CsTl2TaSe4 (I-42m) was studied in DFT-PBEsol, where its average volume per atom equals 32.8 A^3/atom.

Zn₄Hg₂SeTe₅ (P3m1, No. 156) was studied in DFT (r2SCAN), where its average volume per atom equals 29.6 A^3/atom.

C15b Ni₄YMg (-2% axial strain in the [110] direction) was studied in DFT (r2SCAN), where its average volume per atom equals 13.8 A^3/atom.

Within PBEsol+D3(BJ), C4H12I4N2 (P-1) is found to have an average volume per atom of 13.4 A^3/atom. As measured, it has a volume of 14.74 Å³/atom (295 K, diffraction).

Within DFT-PBEsol, PuSb (plutonium antimonide) (P4/mmm, No. 123) is found to have an average volume per atom of 25.0 A^3/atom. Measurements on PuSb (Fm-3m) find a volume of 30.39 Å³/atom (diffraction).

Within DFT (r2SCAN), TaIrGe (P-42m) is found to have an average volume per atom of 18.3 A^3/atom.

GeC (germanium carbide) (P6̄m2, No. 187) was studied in GAM, where its average volume per atom equals 11.1 A^3/atom.

Within PET-OMat-S (machine-learned potential), the Ti-W-Al compound Ti₂WAl₂ (C2/m, No. 12) is found to have an average volume per atom of 16.1 A^3/atom.

Within hybrid DFT (HSE06), the Sr-Au-Ag-Sn compound Sr₂Au₄AgSn₃ (P4̄m2, No. 115) is found to have an average volume per atom of 24.7 A^3/atom.

Within DFT (r2SCAN), TiPdGe (titanium palladium germanide) (Pnma, No. 62) is found to have an average volume per atom of 15.5 A^3/atom. Experiment gives TiPdGe (P-62m) a volume of 15.52 Å³/atom (293 K, diffraction).

the Ti-Co compound TiCo₇ (Fm3̄m, No. 225) ((001) in-plane biaxial strain of -1.5%) was studied in SevenNet-0 (machine-learned potential), where its average volume per atom equals 11.2 A^3/atom.

the W-Ta-Ni compound W₅TaNi₂ (P4̄m2, No. 115) was studied in DFT (r2SCAN), where its average volume per atom equals 14.9 A^3/atom.

C₅H₆IN₃O₂ (P2₁2₁2₁, No. 19) (at a pressure of 2 GPa) was studied in rVV10, where its average volume per atom equals 10.8 A^3/atom. As measured, C5H6IN3O2 (P212121) at ambient pressure has a volume of 12.28 Å³/atom (173 K, diffraction).

Within DFT (r2SCAN), Mg₂Cd₂HgTe₅ (magnesium cadmium mercury telluride) (Cm, No. 8) is found to have an average volume per atom of 34.7 A^3/atom.

Within rVV10, C6H12N2O8 (P-1) (at 4 GPa) is found to have an average volume per atom of 7.5 A^3/atom. In the lab, C6H12N2O8 (P-1) at ambient pressure shows a volume of 8.99 Å³/atom (120 K, diffraction).

Within DFT (r2SCAN), LaY5Sb6 (C2/m) is found to have an average volume per atom of 30.8 A^3/atom.